Computed values

Calculations on BeZn3O4 [I-42m] with HSE yield a theoretical smallest direct gap of 3.261 eV.

With rVV10, we obtain for monoclinic HfTeSe [C2/m, No. 12] (-0.75% biaxial strain in the (100) plane) a density of states within about 0.2 eV of the Fermi level of 0.134 states/eV per atom, an energy relative to the unstrained cell of 1.055 meV/atom and a mean in-plane stress, positive in tension of -0.742 GPa.

Calculations on monoclinic Ca2Zn2SeTe3 [Cm, No. 8] with GGA-PBEsol yield a lowest optical phonon at the zone centre (negative if imaginary) of 34.78 cm⁻¹.

Calculations on tetragonal Fr2KSbH2F4 [I4/mmm, No. 139] with r²SCAN yield a lowest optical phonon at the zone centre (negative if imaginary) of -140.5 cm⁻¹, a mean electronic relative permittivity of 3.063, a long-wavelength refractive index (mean over directions) of 1.750 and a birefringence (extraordinary less ordinary index) of 0.255.

Calculations on tetragonal Sr2Mn3As2O2 [I-4m2, No. 119] (on the lattice of Ba2Mn3As2O2) with PBEsol+U yield a density of states within about 0.2 eV of the Fermi level of 0.104 states/eV per atom, a spin polarisation near the Fermi level of 7.01 % and a largest spin moment on one atom of 4.578 μB. When unstrained Sr2Mn3As2O2 (I4/mmm) is measured, the ordered moment is 3.4 μB (for Mn, 4 K, neutron powder diffraction).

Calculations on monoclinic GaSbO4 [P2_1/c, No. 14] with r²SCAN yield a mean electron effective mass of 0.26 m_e.

Calculations on alpha-BeO (+2% biaxial strain in the (10-10) plane) with r²SCAN yield a lowest optical phonon at the zone centre (negative if imaginary) of 331.8 cm⁻¹, a mean electronic relative permittivity of 2.957 and a long-wavelength refractive index (mean over directions) of 1.720. Measurements on unstrained BeO (P63mc) find an electronic permittivity of 2.9 (square of refractive index). Measurements on unstrained BeO (bromellite, P63mc) find a refractive index of 1.728 (single crystal, birefringent).

Calculations on hexagonal RbSi (rubidium silicide) [P-62m, No. 189] with r²SCAN (remark: without LO-TO splitting) yield a highest zone-center phonon frequency of 618 cm-1.

With GGA-PBEsol, we obtain for orthorhombic ordered Sn0.2Ge0.4Si0.4 [Imm2, No. 44] a density of states within about 0.2 eV of the Fermi level of 0.034 states/eV per atom, a shear modulus (Hill average) of 44.11 GPa, a Young's modulus (Hill average) of 109.2 GPa, a Poisson's ratio (Hill average) of 0.238, a Vickers hardness (empirical estimate) of 6.661 GPa and a longitudinal speed of sound in a polycrystal of 5.353 km/s.

With HSE, we obtain for cubic YZrF6 (yttrium zirconium fluoride) [Fm-3m, No. 225] (+0.5% uniaxial strain along [110]) a density of states within about 0.2 eV of the Fermi level of 0.511 states/eV per atom, an energy relative to the unstrained cell of -10.42 meV/atom and a uniaxial stress, positive in tension of -0.176 GPa.

Calculations on tetragonal MgS (magnesium sulfide) [P4_2/mnm, No. 136] with LDA yield a mean electronic relative permittivity of 3.994, a long-wavelength refractive index (mean over directions) of 1.998 and a birefringence (extraordinary less ordinary index) of -0.005. When MgS (Fm-3m) is measured, the refractive index is 2.268 (at 589 nm, 298 K). When MgS (rock salt, Fm-3m) is measured, the electronic permittivity is 5.1.

With HISS, we obtain for trigonal Ni9Ga2Ge (nickel gallium germanide) [P-3m1, No. 164] (remark: doubtful) a volume of 11.2 Å³/atom.

With PET-OMat-S (machine-learned potential), we obtain for cubic Rb3VO4 (rubidium vanadium oxide) [P-43m, No. 215] a shear modulus (Hill average) of 8.52 GPa, a Young's modulus (Hill average) of 23.36 GPa, an elastic constant C11 of 49.20 GPa, an elastic constant C12 of 20.76 GPa, an elastic constant C44 of 5.97 GPa and a Poisson's ratio (Hill average) of 0.371.

Calculations on orthorhombic Na2InGaH4 (sodium indium gallium hydride) [Amm2, No. 38] (+2.4% uniaxial strain along [001]) with HSE yield a theoretical smallest direct gap of 1.452 eV, an energy relative to the unstrained cell of 1.080 meV/atom and a uniaxial stress, positive in tension of 0.856 GPa.

Calculations on Mg4Bi2O [I4/mmm] with HSEsol yield a volume of 19.8 Å³/atom.

With GGA-PBEsol, we obtain for rhombohedral SrScInSnO6 [R3, No. 146] a static dielectric constant of 13.9.

With GGA-PBEsol, we obtain for trigonal K2BaO2 (potassium barium oxide) [P-3m1, No. 164] a lowest optical phonon at the zone centre (negative if imaginary) of 63.02 cm⁻¹, a mean electronic relative permittivity of 3.662, a long-wavelength refractive index (mean over directions) of 1.913 and a birefringence (extraordinary less ordinary index) of -0.037.

Calculations on rhombohedral YInSe2 (yttrium indium selenide) [R3m, No. 160] with r²SCAN (remark: without LO-TO splitting) yield a highest zone-center phonon frequency of 197 cm-1.

Calculations on orthorhombic BaCaIrAgN [Imma, No. 74] (-1% biaxial strain in the (001) plane) with GGA-PBEsol yield a density of states within about 0.2 eV of the Fermi level of 0.412 states/eV per atom, an energy relative to the unstrained cell of 2.829 meV/atom and a mean in-plane stress, positive in tension of -2.144 GPa.

With SCAN, we obtain for trigonal MgZn2Se2Te [P3m1, No. 156] a theoretical band gap of 0.93 eV.

Calculations on monoclinic Ag3AlIn2Te6 (silver aluminum indium telluride) [C2, No. 5] with r²SCAN yield a density of 5.662 g/cm³, a mean distance to the nearest neighbour of 2.732 Å, a lattice constant a of 14.60 Å, a lattice constant b of 6.321 Å, a lattice constant c of 9.129 Å and a β of the conventional cell of 110.5 °.

Calculations on anti-Ruddlesden–Popper Ca4Bi2O (+6.75% shear strain between [001] and [110]) with r²SCAN yield an energy relative to the unstrained cell of 10.85 meV/atom and a shear stress of 1.966 GPa.

With GGA-PBEsol, we obtain for orthorhombic intermetallic TiRh5 [Cmmm, No. 65] (+2% uniaxial strain along [001]) a volume of 13.8 Å³/atom.

Calculations on Pt6CdAg3 [Pm] (+2.25% biaxial strain in the (010) plane) with GGA-PBEsol yield a density of states within about 0.2 eV of the Fermi level of 0.647 states/eV per atom and a mean in-plane stress, positive in tension of 7.380 GPa.

With HSE, we obtain for orthorhombic intermetallic Mg4YSc3Ir2 [Amm2, No. 38] (-0.75% biaxial strain in the (010) plane) (remark: doubtful) a density of states within about 0.2 eV of the Fermi level of 0.312 states/eV per atom.

Calculations on trigonal SrMg5P4 (strontium magnesium phosphide) [P-3m1, No. 164] with optB88-vdW yield a volume of 21.7 Å³/atom.

With GGA-PBEsol, we obtain for hexagonal intermetallic VCrIr3Mn3 [P-6m2, No. 187] (-1% uniaxial strain along [11-20]) a mean transverse strain of 0.271 %.

With SevenNet-l3i5 (machine-learned potential), we obtain for cubic Y3HfO (yttrium hafnium oxide) [Pm-3m, No. 221] (remark: without LO-TO splitting) a highest zone-center phonon frequency of 261 cm-1.

Calculations on rhombohedral intermetallic BaZn [R-3m, No. 166] with r²SCAN yield a density of states within about 0.4 eV of the Fermi level of 0.981 states/eV per atom, a Drude plasma energy (mean over directions) of 2.645 eV, a Drude plasma energy (in the basal plane) of 2.937 eV, a Drude plasma energy (along c) of 1.933 eV, a resistivity times mean free path, ρλ (mean over directions) of 31.74 10⁻¹⁶ Ω m² and a resistivity times mean free path, ρλ (in the basal plane) of 25.89 10⁻¹⁶ Ω m².

With PET-OMat-S (machine-learned potential), we obtain for orthorhombic BaGa2Te4 (barium gallium telluride) [Cccm, No. 66] a lowest optical phonon at the zone centre (negative if imaginary) of 27.89 cm⁻¹.

With HSE, we obtain for tetragonal BeCu2GeS4 [I-42m, No. 121] a volume of 17.3 Å³/atom.

Calculations on cubic LiAsF6 [Fm-3m, No. 225] with PBE0 yield a theoretical smallest direct gap of 8.760 eV.